First-principles data

With PET-MAD-S 1.6 (machine-learned potential), we obtain for Ti8C5 (R-3m) a volume of 12.4 Å³/atom.
Calculations on ordered Hf0.25Ti0.75O2 (P-4m2) with GFN1-xTB (tight binding) yield a volume of 10.8 Å³/atom.
Calculations on SbSI (Pnma) with LDA yield a volume of 27.6 Å³/atom. Experiment gives it a volume of 29.73 Å³/atom (diffraction).
With LDA, we obtain for RbTiOSe (Pmm2) a volume of 23.8 Å³/atom.
Calculations on 2H-ScCuO2 (P63/mmc) (+1.6% biaxial strain in the (0001) plane) with PBE yield a volume of 13.4 Å³/atom. In experiments on unstrained ScCuO2 (P63/mmc), the volume is 12.79 Å³/atom (250 K, diffraction).
With PBEsol, we obtain for MgCdSn2O4 (P3m1) a volume of 16.2 Å³/atom.
Calculations on TiSiO4 (P321) with LDA yield a volume of 17.0 Å³/atom.
With PBEsol, we obtain for GeSnZr2O6 (P4/mmm) (at 4 GPa) a volume of 13.6 Å³/atom.
Calculations on intermetallic Fe3CoNi8 (Pmmm) with r2SCAN yield a volume of 10.9 Å³/atom.
Calculations on Sn3S5Se (P3m1) (uniaxial [0001] strain of +3%) with r2SCAN+D3(BJ) yield a volume of 24.1 Å³/atom.
With PBEsol, we obtain for Ti2PbSiO8 (P3m1) (at a pressure of 2 GPa) a volume of 23.7 Å³/atom.
With PET-OMat-S (machine-learned potential), we obtain for EuLaP2O8 (I-4m2) (ε_biax = -1% in the (110) plane) a volume of 13.6 Å³/atom.
With CHGNet 0.3.0 (machine-learned potential), we obtain for ordered In0.125Al0.875N (P3m1) a volume of 11.3 Å³/atom.
Calculations on Cu2ClI (P4mm) with r2SCAN+D4 yield a volume of 22.4 Å³/atom.
With non-SCC DFTB (tight binding), we obtain for orthorhombic tridymite (SiO2) (C2221) a volume of 13.9 Å³/atom. In experiments on it, the volume is 15.08 Å³/atom (diffraction).
With PBEsol, we obtain for SrNi2As2 (strontium nickel arsenide) (I4/mmm) a volume of 17.2 Å³/atom.